RPBE predicts that Sr2YNbO6 (space group P21/c) (remark: of the electrons alone, at long wavelengths) has a refractive index of 2.13 and a birefringence of 0.0108.

CAM-B3LYP predicts that monoclinic Cu₂GeS₃ (structure from r2SCAN relaxation) has a calculated band gap of 3.79 eV. When Cu2GeS3 (Cc) is measured, the band gap is 1.59 eV (exciton photoluminescence).

DFT-PBEsol gives monoclinic NaSbS₂ (space group C2/c, monoclinic) a volume of 23.2 Å³/atom. In experiments on NaSbS2 (P-1), the volume is 23.95 Å³/atom (diffraction).

hybrid DFT (HSE06) predicts that orthorhombic Al₂W₃O₁₂ has a highest phonon at Γ with LO-TO splitting of 1080 cm⁻¹.

vdW-DF-cx gives Ruddlesden-Popper Sr2TiO4 (space group I4/mmm) (remark: without LO-TO splitting) a highest zone-center phonon of 556 cm-1. In experiments on it, the highest zone-centre phonon is 578 cm⁻¹ (powder, Raman).

revTPSS predicts that orthorhombic WTe₂ (space group Pmn2₁, orthorhombic) (remark: without LO-TO splitting) has a highest zone-center phonon of 240 cm-1.

r²SCAN+D4 predicts that KCu4AsS4 (space group P21) has a formation energy of -0.46 eV/atom.

PBEsol, Reuss's bound at 300 K, on the crystal relaxed again in that gives ThO2 (space group Fm-3m) a bulk modulus of 196 GPa. In experiments on it, the bulk modulus is 193 GPa (298 K).

HSE06+D3 gives orthorhombic KV₂O₄(IO₃)₃ (space group Ima2, orthorhombic) a formation energy of -1.14 eV/atom.

LC-ωPBE predicts that orthorhombic KH₃Se₂O₆ (space group Pbcn, orthorhombic) (lattice parameters and atomic positions from r2SCAN+rVV10) has a calculated least direct gap of 11.68 eV. In experiments on it, the optical gap is 4.88 eV (single crystal, 293 K, optical absorption edge).

DFT (LDA) gives beta-NiS a lattice constant a of 9.311 Å and a lattice constant c of 3.072 Å. In the lab, it shows a = 9.616, c = 3.152 Å (millerite, 298 K, X-ray diffraction).

PBE0 predicts that antiferroelectric KCN has a lattice constant a of 4.233 Å, a lattice constant b of 6.177 Å and a lattice constant c of 5.306 Å. In experiments on KCN (Pmmn), a = 4.187 Å (45 K, time-of-flight neutron powder diffraction, on the paper's own axes).

B3LYP gives HgCr2S4 (space group Fd-3m) a magnetic moment of 0.86 μB/atom. Experimentally, HgCr2S4 (Fd-3m) has a saturation moment per atom of 0.8571 μB (2 K, SQUID magnetometry).

RPA gives NaI (space group Fm-3m) (on the r2SCAN+rVV10 structure) a formation energy of -1.55 eV/atom. In the lab, it shows a formation enthalpy of -288 kJ/mol, or -1.49 eV/atom (298 K).

vdW-DF2 gives hexagonal Zr₅Sn₃ (space group P6₃/mcm, hexagonal) a formation energy of -0.33 eV/atom. As measured, it has a formation enthalpy of -570 kJ/mol.

revPBE predicts that monoclinic Na₆Si₃OS₈ (space group P2₁/c, monoclinic) has a formation energy of -1.17 eV/atom.

DFT (r2SCAN) predicts that wurtzite CdS (space group P63mc) has a formation energy of -0.81 eV/atom. Experimentally, CdS (P63mc) has a formation enthalpy of -162 kJ/mol (α (hexagonal), 298 K).

PBE0 predicts that tetragonal Ca₁₂Al₁₄O₃₃ (space group I4̄, tetragonal) (remark: the highest polar mode's) has a TO phonon at Γ of 933 cm⁻¹.

DFT-PBE predicts that Cs2NaBiCl6 (space group Fm-3m) has a lattice constant a of 11.057 Å. Experiment gives it a = 10.843 Å (298 K, diffraction).

DFT-PBE predicts that ferroelectric LiNbO₃ (space group R3c, rhombohedral) has a volume of 10.9 Å³/atom. In the lab, LiNbO3 (R3c) shows a volume of 10.62 Å³/atom (293 K, diffraction).

r²SCAN+D4 gives bcc Fe (space group Im3̄m, cubic) a spin moment of Fe of 2.80 μB. Measurements on Fe (Im-3m) find an ordered moment of 2.2 μB (bcc, for Fe, 0 K, neutron diffraction).

r²SCAN0 predicts that Rb2ZrF6 (space group P-3m1) has a calculated band gap of 10.53 eV.

r²SCAN0 predicts that tetragonal La₂O₂Te (space group I4/mmm, tetragonal) (structure from r2SCAN relaxation) has a calculated band gap of 3.72 eV.

r²SCAN+D3 predicts that zinc blende ZnSe (remark: without LO-TO splitting) has a highest zone-center phonon of 210 cm-1. As measured, it has a highest zone-centre phonon of 207 cm⁻¹ (zincblende, Raman scattering).